Q: What does PBEsol+SOC give for Fe2PdPtTe8 in C2/m (biaxial ε∥ = +2%, (001) plane)?
A: The density of states within about 0.4 eV of the Fermi energy is 0.721 states/eV per atom, the max. atomic spin moment ms is 0.891 μB and the largest absolute orbital contribution to an atom's magnetic moment is 0.090 μB.

Q: What does HSE give for ScRuSn5 in P4/mmm?
A: The atomic volume is 23 A^3/atom.

Q: What does PET-OMat-S (machine-learned potential) give for TaPt6Sn in P4/mmm?
A: The C44 is 51.01 GPa, the Poisson's ratio from the Hill-averaged bulk and shear moduli is 0.367, the longitudinal sound velocity vl (polycrystalline) is 3.935 km/s, the transverse sound velocity vt of the polycrystalline aggregate is 1.806 km/s and the Debye characteristic temperature from elastic data is 238.5 K.

Task: estimate the rSCAN result for In4GaScN6 in Pmm2.
Answer: theoretical VBM–CBM gap 0.8 eV

Q: What does r²SCAN give for WAlO4 in C2/m (+3% biaxial (100) strain at constant perpendicular cell length)?
A: The theoretical VBM–CBM gap is 1.3 eV.

Q: What does r²SCAN give for SnPo in F-43m?
A: The density of states within about 0.2 eV of the Fermi energy is 0.274 states/eV per atom, the ⟨vF⟩ is 4.056 10⁵ m/s, the C11 is 22.54 GPa, the C12 is 25.36 GPa and the C44 is -11.21 GPa.

Q: What does DFT-LDA give for C4H10N4O2 in P-1 (at p = 1 GPa) (remark: doubtful: the cells may differ in a second way, such as a distortion that only some of them made, so their differences needn't come from the stated change)?
A: The conduction-band effective mass is 2.03 m_e.

Q: What does HSE give for Heusler MnCo2Ge (biaxial ε∥ = -1.5%, (001) plane)?
A: The theoretical VBM–CBM gap is 0.0 eV.
When unstrained MnCo2Ge (L21 Heusler, Fm-3m) is measured, the band gap is 0 eV (metallic, no gap).

Q: What does HSE give for V2MoO8 in C2/m?
A: The theoretical VBM–CBM gap is 0.9 eV.

Task: estimate the GGA-PBEsol result for RhCo in Pm-3m.
Answer: density 10.77 g/cc, average nearest-neighbour interatomic distance 2.531 Å, unit cell dimension a 2.922 Å and shortest distance between rhodium and a neighbouring atom 2.531 Å

Q: What does HSE give for tetragonal SrSnO3 in I4/mcm (at p = 1.5 GPa)?
A: The atomic volume is 13 A^3/atom.
In experiments on SrSnO3 (Pnma) at ambient pressure, the volume is 13.07 Å³/atom (diffraction).

Q: What does r²SCAN give for K2NiF4-type Ba2SnO4 (-1% strain applied along the [110] axis)?
A: The median photon energy of the optical transitions is 9.058 eV, the strain energy per atom is 0.990 meV atom⁻¹ and the uniaxial normal stress (compression negative) is -1.665 GPa.